| Crystal | Space group | System | Theory | Remark | Result | measured |
|---|---|---|---|---|---|---|
| cubic InIrZrMg | #216 | +1.5% biaxial strain in the (001) plane | LDA | - | volume 17.2 A^3/atom | - |
| Li2SnSe3 | Imm2 | - | r2SCAN | - | formation energy from the elements -0.96 eV per atom | - |
| monoclinic SiSSe | #12 | - | PET-OMat-S+D3(BJ) (machine-learned potential) | - | volume 25.5 A^3/atom | - |
| hexagonal TaTi6SiC4 | #187 | - | HSE06 | - | volume 12.3 A^3/atom | - |
| orthorhombic PdTeSe | #31 | - | MS0 | - | formation energy from the elements -0.30 eV per atom | - |
| monoclinic Si2SeS2 | #9 | - | PBEsol | - | mean electronic dielectric constant ε_∞ 5.826; long-wavelength refractive index n_∞ averaged over polarisation directions 2.414 | - |
| monoclinic KCl2 | #12 | - | HISS | - | volume 33.7 A^3/atom | - |
| orthorhombic BiNa2Cs | #59 | at 1.5 GPa | PBEsol | - | volume 31.1 A^3/atom | - |
| Hf2MoIn | P4/mmm | at 6 GPa | WC | - | DOS within ~0.2 eV of E_F 0.547 states/eV per atom; avg. Fermi velocity v_F 4.412 10⁵ m/s | - |
| cubic YZn2 | #227 | - | r2SCAN | - | formation energy from the elements -0.39 eV per atom | YZn2 (Imma): formation enthalpy -143.8 kJ/mol (powder, 298 K, zinc vapour pressure by dew point) |
| rhombohedral GeP | #160 | on the lattice of SiP | r2SCAN-L | doubtful: so small a gap may close between the k-points | calculated VBM–CBM gap 0.03 eV | unstrained GeP (C2/m): band gap 0.9 eV |
| hexagonal NaTe | #194 | - | r2SCAN+D4 | - | DOS within ~0.4 eV of E_F 0.413 states/eV per atom | - |